Within r²SCAN, HgCd<sub>4</sub>Se<sub>5</sub> in I-4 is found to have a calculated band gap of 0.68 eV.
Within HISS, Zn4SSe2Te in C2/m is found to have a calculated band gap of 0.00 eV.
Pd5Sn7 in I4mm was studied in optB88-vdW, where its calculated band gap equals 0.00 eV.
Hg<sub>3</sub>STe<sub>2</sub> in Cc was studied in LDA, where its calculated band gap equals 0.00 eV.
NiCoAu<sub>2</sub>Ca<sub>2</sub>P<sub>4</sub> in C222 was studied in HSE06, where its calculated band gap equals 0.00 eV.
Within HSE06, In<sub>3</sub>Ag<sub>6</sub>Nb<sub>2</sub>Ta in Cmmm is found to have a calculated band gap of 0.00 eV.
Within M06-HF, ZnMgO<sub>2</sub> in R3m (biaxial ε<sub>∥</sub> = -1.5%, (0001) plane) is found to have a calculated band gap of 11.02 eV. In the lab, ZnMgO2 (alloy, P63mc) shows a band gap of 4.5 eV (film).
Within HISS, MoSi<sub>5</sub>C<sub>6</sub> in P3m1 is found to have a calculated band gap of 0.00 eV.
SnSi<sub>3</sub> in P-6m2 (cell parameters taken from GeSi<sub>3</sub>) was studied in r²SCAN+rVV10, where its calculated band gap equals 0.00 eV.
SnAu<sub>4</sub>Mg in F-43m was studied in HSE06, where its calculated band gap equals 0.00 eV.
Within TASK, In4GaP4Sb in Imm2 (at 6 GPa) is found to have a calculated band gap of 1.32 eV.
Sc2GaN3 in I4/mmm was studied in GGA-PBEsol, where its calculated band gap equals 0.34 eV.
Within HSE06, Al<sub>4</sub>CuTi in I4/mmm is found to have a calculated band gap of 0.00 eV.
Within HSE06, Mg<sub>2</sub>Ag<sub>2</sub>Sr<sub>3</sub>P<sub>4</sub> in P-3m1 (biaxial ε<sub>∥</sub> = +2%, (10-10) plane) is found to have a calculated band gap of 0.70 eV.
Al<sub>3</sub>Ga<sub>5</sub>Sb<sub>4</sub>As<sub>4</sub> in Amm2 was studied in HSE06, where its calculated band gap equals 0.92 eV.
Zn<sub>2</sub>SrP<sub>2</sub> in P-3m1 was studied in r²SCAN, where its calculated band gap equals 1.09 eV. Experiment gives it an optical gap of 1.7 eV (an indirect gap, at an unstated temperature, from a diffuse-reflectance Tauc plot, on a powder).